Task: estimate the PBE result for a (11-20) slab of Ag1 Al1 [P-6m2, hexagonal] (8.9 Å slab) (remark: doubtful).
Answer: density of states within about 0.2 eV of the Fermi level 0.436 states/eV per atom

Q: What does LDA give for Cu2 Th1 [P6/mmm, hexagonal]?
A: The density of states within about 0.2 eV of the Fermi level is 0.747 states/eV per atom and the mean Fermi velocity is 4.016 10⁵ m/s.

Task: estimate the r2SCAN+D3(BJ) result for the (110) surface of HgTe [F-43m] (11.5 Å film).
Answer: electron affinity 4.3 eV
In experiments on HgTe (F-43m), the electron affinity is 5.5 eV.

Task: estimate the PBE result for Si-site As (As_Si) (next to 6 Mn and 3 Ta) in Mn1 Si1 Ta1 [P31m, trigonal] (1 out of 9).
Answer: density of states within about 0.4 eV of the Fermi level 0.667 states/eV per atom, spin polarisation near the Fermi level 10.89 %, net spin moment of the cell 7.074 μB and largest spin moment on one atom 0.930 μB

Q: What does PBE give for Hg1 S2 Se2 Zn3 [Cm, monoclinic]?
A: The energy of formation is -0.6 eV/atom.

Q: What does LDA give for the (100) surface of rutile VO2 [P42/mnm] (6.8 Å film)?
A: The work function is 5.8 eV.
Experiment gives VO2 (P21/c) a work function of 4.81 eV.

Q: What does r2SCAN give for the neutral H interstitial (Hᵢ) in Ge2 Si3 Sn1 [P3m1, trigonal] (24-atom host supercell, chemical potentials taken from the elemental phases) (remark: doubtful: it includes the strain energy of another functional's geometry)?
A: The defect formation energy is 1.5 eV.

Q: What does LDA give for a (11-20) slab of ordered MgS₀.₂₅Se₀.₇₅ [R3m, rhombohedral] (6.2 Å slab)?
A: The electron affinity is 3.5 eV.

Task: estimate the PBEsol result for Mo substituting for Ru (next to 7 Al, 2 Co, 2 Cu and 3 Ru) in Ru4Co2Cu2Al7 [Cm] (25% Mo).
Answer: density of states within about 0.4 eV of the Fermi level 0.646 states/eV per atom, spin polarisation near the Fermi level -25.01 %, net spin moment of the cell 2.272 μB and largest spin moment on one atom 1.240 μB

Task: estimate the PBE result for Ga1 Li2 Rh1 [F-43m, cubic].
Answer: density of states within about 0.2 eV of the Fermi level 0.330 states/eV per atom and mean Fermi velocity 7.808 10⁵ m/s

Task: estimate the revPBE result for an atomically thin sheet of C3 Ge1 Si1 Sn3 [P3m1, trigonal] (1 layer thick).
Answer: calculated band gap 0.0 eV

Q: What does PBE give for Co1 Cu3 [Pm-3m, cubic]?
A: The volume is 12 Å³/atom.

Task: estimate the r2SCAN result for In2AsP [P3m1].
Answer: lattice constant a 4.237 Å and lattice constant c 6.966 Å

Q: What does r2SCAN give for an atomically thin sheet of Ge4 Mg1 O6 Sn1 (remark: doubtful)?
A: The electron affinity is 2.8 eV.

Q: What does r2SCAN give for the neutral H interstitial (Hᵢ) in C3 Hf2 N3 Ti4 [P1, triclinic] (simulation box of 24 atoms)?
A: The density of states within about 0.4 eV of the Fermi level is 0.296 states/eV per atom.

Q: What does PET-OMat-S (machine-learned potential) give for a neutral B vacancy (V_B) (site 1 of 2) in B4 Mo1 Nb1 [Pmmm, orthorhombic] (24-atom host supercell, chemical potentials taken from the elemental phases)?
A: The defect formation energy is 0.2 eV.

Q: What does PBE give for C6 Hf1 Si3 Ti2 [Cm, monoclinic]?
A: The lattice constant a is 5.601 Å, the lattice constant b is 9.705 Å, the lattice constant c is 5.762 Å, the density is 4.824 g/cm³, the mean distance to the nearest neighbour is 1.953 Å and the β of the conventional cell is 108.8 °.

Q: What does HSE06 give for an atomically thin sheet of Ge1 Hf3 S2 Se6?
A: The work function is 6.4 eV.

Q: What does PBE give for the (001) surface of C54 TiSi2 [Fddd] (4.3 Å film)?
A: The work function is 3.9 eV.
Experimentally, TiSi2 (Fddd) has a work function of 4.1 eV.

Task: estimate the LDA result for a (110) slab of Nb (11.5 Å slab).
Answer: mean distance to the nearest neighbour 2.739 Å, distance between the film's outermost nuclei 8.974 Å and shortest distance between two atoms 2.722 Å

Task: estimate the PBE+D3(BJ) result for 4Hb-TaSe2 [P63/mmc].
Answer: volume 21 Å³/atom
As measured, it has a volume of 21.75 Å³/atom (diffraction).

Task: estimate the SevenNet-0 (machine-learned potential) result for the (001) surface of Rh3Te4 [C2/m] (11.9 Å film).
Answer: surface energy 0.8 J/m2

Task: estimate the SCAN result for a (11-20) slab of Al2 Ga1 Sb3 [P3m1, trigonal] (8.7 Å slab) (remark: doubtful: it includes the strain energy of another functional's geometry).
Answer: surface energy 0.6 J/m2

Task: estimate the PBE result for Ge5SSeTe3 [Cm] (remark: doubtful).
Answer: hole mass (harmonic mean over directions) 0.256 m_e